Computed values

ZnCdVN3 in #8 / r2SCAN-L / calculated energy gap 1.35 eV
ZrTi2Se6 in P-31m / HSE06+D3(BJ) (remark: doubtful) / calculated energy gap 0.37 eV
Al6Se5S in P3m1, at 0.5 GPa / revPBE0 / calculated energy gap 2.66 eV
Ru8Co in #139 / DFT-PBEsol / calculated energy gap 0.00 eV
Ta3WAl12 in #71 / mBEEF / calculated energy gap 0.00 eV
Fe3Mn2Pt4Ag3 in P2/m / DFT-HSE06 / calculated energy gap 0.00 eV
Au6Mn5 in #71, at 16 GPa / OFR2 / calculated energy gap 0.00 eV
LuMnRh2 in Pmmm, on the lattice of TiMnRh2 / DFT-PBEsol / calculated energy gap 0.00 eV
Tl2PBi in #122, +1.5% shear strain between [001] and [110] / WC / calculated energy gap 0.00 eV
CoPd5 in C2/m / OFR2 / calculated energy gap 0.00 eV
CoNiCl6 in #162, +1% uniaxial strain along [0001] / rev-vdW-DF2 / calculated energy gap 0.00 eV
Sr2SiCN4 in C2/m, -0.8% biaxial strain in the (001) plane / HSE06@PBE / calculated energy gap 2.56 eV
RbLiZnS2 in I-4m2 / DFT (LDA) / calculated energy gap 2.40 eV
Zr2NiSbP in #194, on the lattice of Zr2NiAsP / BLYP / calculated energy gap 0.00 eV
eta-Mn3N2 in I4/mmm, spins ferromagnetic / DFT-HSE06 / calculated energy gap 0.00 eV
Cu4Co8Sn3Si in #166, at 8 GPa / DFT-PBEsol / calculated energy gap 0.00 eV
Cs2Cu2SnTe4 in #21 / DFT-HSE06 / calculated energy gap 0.85 eV
FeBi2F8 in #12 / DFT-HSE06 / calculated energy gap 3.15 eV
Cu2GeTe3 in #44, +1% uniaxial strain along [001], other dimensions held / DFT (LDA) / calculated energy gap 0.00 eV
Ga2TeSe in #187 / r2SCAN+D3(BJ) / calculated energy gap 0.85 eV; vs experimental value: GaTe0.5Se0.5 (alloy, monoclinic, C2/m): band gap = 1.8 eV (nanostructure, photoluminescence)
TlPbI3 in #63, +3.6% biaxial strain in the (001) plane, other dimensions held / DFT-PBEsol / calculated energy gap 1.98 eV; vs experimental value: unstrained TlPbI3 (Cmcm): band gap = 2.23 eV (powder, 295 K, diffuse reflectance)
Sr2HgGe in #221 / HSEsol / calculated energy gap 0.00 eV
SiSb2Te4 in #160, R3m order with 30% unlike pairs / PBEsol0 / calculated energy gap 0.82 eV
In3TiSn2O6 in C2/m, C2/m order with 56% unlike pairs / vdW-DF2 / calculated energy gap 0.00 eV
Nb2NiBi in P21/m, +1% biaxial strain in the (010) plane / DFT-PBEsol / calculated energy gap 0.00 eV
Ni2GeS4 in Fd-3m, -3% biaxial strain in the (001) plane / DFT-HSE06 (remark: doubtful: the cells may differ in a second way, such as a distortion that only some of them made, so their differences needn't come from the stated change) / calculated energy gap 0.31 eV
B5P2Bi2Sb in R3m / DFT-PBEsol (remark: doubtful: the gap is so narrow that the bands may be crossed or inverted) / calculated energy gap 0.05 eV
Nb4Al2BC in #149, on the lattice of Nb4Ga2BC / DFT-r2SCAN / calculated energy gap 0.00 eV
CO2 in #136, at 6 GPa / DFT-HSE06 / calculated energy gap 8.47 eV
NbSnPtTe6 in #146, -1% biaxial strain in the (0001) plane / HISS / calculated energy gap 0.00 eV
BeSe in #194, at 4 GPa / GW (G₀W₀@r2SCAN) / calculated energy gap 1.02 eV; vs experimental value: BeSe (F-43m) at ambient pressure: band gap = 4.0 eV
ScCr2AlO6 in R3, -0.8% uniaxial strain along [0001] / DFT-HSE06 / calculated energy gap 4.47 eV